{"formula": "Fe5Te4", "sg": "I4/m", "xc": "r2SCAN", "ρ [g/cc]": 7.23, "atomisation energy per atom [eV/atom]": 3.67, "Fermi-level density of states [per eV per atom]": 0.375}
{"formula": "Na2ZnSiTe4", "sg": "I-4", "xc": "r2SCAN+rVV10", "calculated Eg [eV]": 1.82}
{"formula": "LaC9", "sg": "Amm2", "xc": "r2SCAN+rVV10", "total magnetic moment per atom [Bohr magnetons per atom]": 0.00}
{"formula": "Ba2CdSnO5", "sg": "Ima2", "xc": "r2SCAN", "total magnetic moment per atom [Bohr magnetons per atom]": 0.00}
{"formula": "Bi2O(SeO3)(SeO4)", "sg": "C2/c", "case": "(001) facet", "xc": "band alignment in G0W0 (on r2SCAN's bands)", "E_vac − E_VBM at the G0W0 level [eV]": 9.84, "electron affinity from one-shot GW [eV]": 5.29}
{"formula": "TlCaAl3Si5O16", "sg": "P-1", "xc": "r2SCAN+rVV10", "ρ [g/cc]": 3.46, "E_compound − E_competing phases [meV per atom]": 37, "atomisation energy per atom [eV/atom]": 6.35}
{"formula": "ThTa4S8", "sg": "P6_3/mmc", "case": "elements: metals", "xc": "r2SCAN", "lowest energy change on exchanging the positions of two dissimilar atoms [eV]": 4.38}
{"formula": "CuAu-type In0.5Ga0.5As", "xc": "r2SCAN+rVV10", "ρ [g/cc]": 5.50, "E_compound − E_competing phases [meV per atom]": 23, "atomisation energy per atom [eV/atom]": 3.32}
{"formula": "Nb4PtZn2 (201)", "sg": "Cmmm", "xc": "r2SCAN", "work function [eV]": 4.12}
{"formula": "Rb3TaTe4", "sg": "Pnma", "xc": "r2SCAN+rVV10", "ρ [g/cc]": 4.72, "E_compound − E_competing phases [meV per atom]": -70, "atomisation energy per atom [eV/atom]": 3.58}
{"formula": "BiSb31O48", "sg": "P1", "xc": "r2SCANh", "total magnetic moment per atom [Bohr magnetons per atom]": 0.00}
{"formula": "Cs2LuYSi2S8", "sg": "P2_1", "xc": "an estimate of Ce³⁺'s light (PBEsol ΔSCF and a learned potential's force constants, scaled to measurement)", "estimated Ce³⁺ 5d→4f emission energy [eV]": 2.63}